First-principles data

Calculations on tetragonal ordered Hf0.75Zr0.25N (space group I4/mmm, #139) ((110) biaxial strain, ε = +2.4%) with PBE yield a computed electronic band gap of 0.00 eV. With r²SCAN, we obtain for AuVO2 (space group R-3m) (no spin) a computed electronic band gap of 0.00 eV. Calculations on orthorhombic Sb2Se3 ((100) biaxial strain, ε = -0.75%) with rev-vdW-DF2 yield a computed electronic band gap of 0.71 eV. In the lab, unstrained Sb2Se3 (orthorhombic, Pnma) shows a band gap of 1.2 eV (0 K, approximate). Calculations on cubic Ba2ZrSnO6 (space group Fm-3m, #225) with GW (G₀W₀@PBE) yield a computed electronic band gap of 5.38 eV. As measured, BaZr0.5Sn0.5O3 (alloy, Pm-3m) has a band gap of 4.2 eV (UV-vis diffuse reflectance at room temperature). With HSE06@PBE, we obtain for tetragonal ordered Hf0.5Zr0.5O2 (space group P-4m2, #115) (biaxially strained by +1.5% in the (001) plane, cell otherwise fixed) a computed electronic band gap of 6.05 eV. Calculations on rhombohedral BiTe (space group R-3m, #166) ((0001) biaxial strain, ε = +0.75%) with PBEsol yield a computed electronic band gap of 0.00 eV. Calculations on trigonal ordered Hg0.25Zn0.75Te (space group P3m1, #156) with r²SCAN yield a computed electronic band gap of 0.82 eV. With HSE06, we obtain for monoclinic HfPtS4 (space group C2/m, #12) a computed electronic band gap of 1.37 eV. With PW91, we obtain for monoclinic ordered SnGe1.5Si0.5N4 (space group Cm, #8) (uniaxially strained by +1.2% along [001]) a computed electronic band gap of 1.02 eV. Calculations on InGa3As2Sb2 (space group P3m1) (+2.4% biaxial strain in the (0001) plane, other dimensions held) with PBE yield a computed electronic band gap of 0.00 eV. With HSE06@PBE, we obtain for rhombohedral ordered CdSn0.5Ge0.5O3 (space group R3, #146) ((0001) biaxial strain, ε = -0.5%) a computed electronic band gap of 2.13 eV. With HSE06@PBE, we obtain for Sn4GeSiO8 (space group P3m1) a computed electronic band gap of 2.12 eV.